Crystal & Symmetry & Case & lab value & Theory & Result \\
\hline
In$_{2}$NP & Pmc2$_{1}$ & - & - & DFT-r2SCAN & bulk modulus 94 GPa \\
L12 Pt$_{3}$Mn & Pm$\bar{3}$m & ferromagnetic (001) planes stacked antiferromagnetically & Pt3Mn (Pm-3m): volume = 14.83 Å³/atom (diffraction) & DFT-PBE & volume 15.1 Å³ per atom \\